First-principles data

Task: estimate the HISS result for SiTe (Cmc21, orthorhombic).
Answer: computed minimum vertical band gap 1.369 eV

Q: What does PBEsol give for AgTaO3 (C2/m, monoclinic) (-0.8% biaxial strain in the (010) plane)?
A: The computed minimum vertical band gap is 1.878 eV.

Task: estimate the HSE06 result for Cu2AlBSe4 (I-4, tetragonal).
Answer: computed minimum vertical band gap 2.644 eV

Q: What does revTPSS give for MgCN2 (Pnma, orthorhombic) (at 3 GPa)?
A: The computed minimum vertical band gap is 4.558 eV.

Q: What does PBEsol give for In2Al2P3As (R3m)?
A: The computed minimum vertical band gap is 0.938 eV.

Task: estimate the r2SCAN result for Pb2GeSeTe2 (Imm2, orthorhombic) (on the lattice of Pb2SnSeTe2).
Answer: computed minimum vertical band gap 0.897 eV

Q: What does optPBE-vdW give for SrMg2H6 (P-31m) (-0.75% biaxial strain in the (11-20) plane)?
A: The computed minimum vertical band gap is 3.227 eV.

Task: estimate the HSE06 result for LaAlTa2O8 (Imm2, orthorhombic).
Answer: computed minimum vertical band gap 4.794 eV, hole effective mass (harmonic mean over directions) 1.172 mₑ, G_VRH 51.51 GPa, Young's modulus (Voigt–Reuss–Hill average) 139.4 GPa, Poisson's ratio (Hill) 0.353 and polycrystalline longitudinal sound velocity 5.726 km s⁻¹

Task: estimate the HSE06 result for HgZn4Te5 (R3m, rhombohedral) (at 1.5 GPa).
Answer: computed minimum vertical band gap 1.396 eV

Q: What does r2SCAN+D4 give for CaZnO2 (R-3m, rhombohedral)?
A: The computed minimum vertical band gap is 3.319 eV.

Task: estimate the HSE12 result for AlN (P63/mmc, hexagonal).
Answer: computed minimum vertical band gap 7.178 eV
As measured, AlN (F-43m) has a smallest direct gap of 5.93 eV (film, spectroscopic ellipsometry).

Q: What does B3LYP give for Ti2Si5C7 (R3m)?
A: The computed minimum vertical band gap is 2.438 eV, the G_VRH is 112.9 GPa, the Young's modulus (Voigt–Reuss–Hill average) is 284.5 GPa, the second-order elastic constant C11 is 411.0 GPa, the second-order elastic constant C12 is 98.33 GPa and the second-order elastic constant C13 is 81.00 GPa.

Task: estimate the HSE06 result for Ba2ICl3 (Cm, monoclinic).
Answer: computed minimum vertical band gap 5.391 eV

Task: estimate the HSE06+D3(BJ) result for ZnP2Te (R3m, rhombohedral).
Answer: computed minimum vertical band gap 0.699 eV

Task: estimate the DD-RSH-CAM+SOC result for BaSnF6 (R-3m) (+2% uniaxial strain along [11-20], other dimensions held).
Answer: computed minimum vertical band gap 11.86 eV

Task: estimate the HSE06 result for PbZn3Se4 (R3m).
Answer: computed minimum vertical band gap 1.915 eV

Task: estimate the r2SCAN result for Cs2K2BeBi2 (R-3m, rhombohedral).
Answer: computed minimum vertical band gap 0.905 eV

Task: estimate the HISS result for BaNiO3 (P63mc, hexagonal) (+1.5% uniaxial strain along [11-20]).
Answer: computed minimum vertical band gap 3.738 eV

Task: estimate the HSE06 result for SnBr2 (C2/m, monoclinic) (on the lattice of SnCl2).
Answer: computed minimum vertical band gap 2.260 eV
In the lab, unstrained SnBr2 (Pnma) shows a band gap of 3.5 eV (single crystal, 300 K, optical absorption).

Q: What does PBEsol+D3(BJ)-ATM give for BeCdO2 (I-42d, tetragonal) (at 12 GPa)?
A: The computed minimum vertical band gap is 1.749 eV.

Task: estimate the PBEsol result for Ba4Zn2SbAsBi2 (Cm) (on the lattice of Sr4Zn2SbAsBi2) (remark: doubtful: the gap is so narrow that the bands may be crossed or inverted).
Answer: computed minimum vertical band gap 0.051 eV

Q: What does SOGGA11-X give for HfPbGe2O8 (C2/m) (on the lattice of HfSnGe2O8)?
A: The computed minimum vertical band gap is 5.263 eV.

Task: estimate the HSE06 result for Y5InN6 (P2/m).
Answer: computed minimum vertical band gap 1.620 eV

Task: estimate the evGW0@PBEsol result for KYSSe (R3m, rhombohedral).
Answer: computed minimum vertical band gap 4.418 eV

Task: estimate the MN15 result for LiHSe (Cc, monoclinic) (+0.8% uniaxial strain along [001]).
Answer: computed minimum vertical band gap 4.982 eV and uniaxial tensile stress (negative in compression) 0.195 GPa

Task: estimate the r2SCAN result for Si (C2/m, monoclinic) (+1.5% biaxial strain in the (001) plane).
Answer: computed minimum vertical band gap 0.523 eV
In experiments on unstrained Si (phase not stated), the smallest direct gap is 3.4 eV (4 K).

Task: estimate the HSE06 result for Mg2CdZnTe4 (P-4m2, tetragonal) (+3% biaxial strain in the (110) plane).
Answer: computed minimum vertical band gap 2.184 eV

Task: estimate the HSE06 result for Li2InBS4 (I-4, tetragonal).
Answer: computed minimum vertical band gap 4.126 eV

Q: What does HSE06 give for Na2AgF3 (Immm)?
A: The computed minimum vertical band gap is 4.203 eV.

Q: What does HSE06 give for ScYAlN3 (P-3m1, trigonal) (on the lattice of ScInAlN3)?
A: The computed minimum vertical band gap is 1.975 eV.

Task: estimate the PBE0 result for Cd4S2SeTe (I-42m, tetragonal).
Answer: computed minimum vertical band gap 2.163 eV

Q: What does HSE06 give for CuBC4N4 (P-43m, cubic) (-1.6% biaxial strain in the (001) plane)?
A: The computed minimum vertical band gap is 4.960 eV.